LDA predicts that MoW2Si6(100) [C2/m] (thickness t = 11.8 Å) has a work function of 4.85 eV.
PBE predicts that the (111) surface of L12 AuAg3 [Pm-3m] (9.6 Å film) has a work function of 4.58 eV.
r2SCAN gives a (001) slab of NiMo (film thickness ca. 11 Å, Miller indices {001} referred to the underlying tetragonal lattice) a work function of 4.20 eV.
PBE predicts that AgAuNb2Sc2(010) [Cm] (thickness t = 7.6 Å) has a work function of 3.60 eV.
LDA predicts that the (110) surface of CsCl-type RuSi [Pm-3m] (12.4 Å film) has a work function of 5.25 eV.
PW91 predicts that a (0001) slab of SnFe3 (ca. 8 Å thick) has a work function of 4.57 eV.
PBEsol predicts that CuPt-ordered In0.5Ga0.5Sb(11-20) (thickness t = 6.7 Å) has a work function of 4.61 eV.
PBE predicts that alpha-VSr2O4(001) (thickness t = 19.1 Å) has a work function of 1.89 eV.
PBE predicts that a (110) film of NiPd (about 8 Å thick ({100} on the underlying cubic axes), with Cu for the outermost Ni) has a work function of 4.74 eV.
PBEsol predicts that the (110) surface of TiTaGe2Si2 [F222] (4.2 Å film) has a work function of 4.52 eV.
PBE predicts that the (010) surface of rhodium monosilicide (RhSi) [P2_1/c] (thickness t = 6.9 Å) has a work function of 4.60 eV.
PBE gives the (110) surface of MoSi2-type Au2Al [I4/mmm] (9.4 Å film) a work function of 4.66 eV.
revPBE gives Cu3Au-type Zn3Ti(111) (thickness t = 8.9 Å) a work function of 3.59 eV.
r2SCAN+rVV10 predicts that a sheet of ZrMo3Se3Te5 [Pm] (1 layer) (remark: doubtful) has a work function of 5.46 eV.
r2SCAN gives the (11-20) surface of InGaN2 [R-3m] (6.3 Å film) a work function of 4.76 eV.
PBE gives a (0001) slab of titanium (Ti) (ca. 14 Å thick, outermost titanium exchanged for silver) a work function of 3.74 eV.
PBE predicts that the (001) surface of lautite (CuAsS) [Pnma] (10.9 Å film) has a work function of 4.87 eV.
LDA gives the (010) surface of tungsten diphosphide (WP2) [Cmc2_1] (thickness t = 16.6 Å) a work function of 5.14 eV.
WC predicts that CaF2-type cobalt disilicide(110) (thickness t = 9.5 Å) has a work function of 4.96 eV. In experiments on CoSi2 (Fm-3m), the work function is 4.55 eV (polycrystal).
LDA gives TaSiAs(100) [P4/nmm] (thickness t = 7.0 Å) a work function of 4.78 eV.
PBEsol gives the (101) surface of PtCuAl4 [P4/mmm] (10.1 Å film) a work function of 4.12 eV.
PBEsol gives rhombohedral elemental antimony(0001) [R-3m] (thickness t = 7.3 Å) a work function of 4.32 eV. When Sb (rhombohedral, R-3m) is measured, the work function is 4.55 eV.
LDA gives the (100) surface of NaFeAs [P4/nmm] (9.7 Å film) (remark: doubtful) a work function of 3.64 eV. Measurements on NaFeAs (P4/nmm) find a work function of 2.45 eV (on the (001) face, by laser photoemission, on a cleaved crystal).
PBE gives Ni3Fe4(110) [C2/m] (thickness t = 3.9 Å) a work function of 4.64 eV.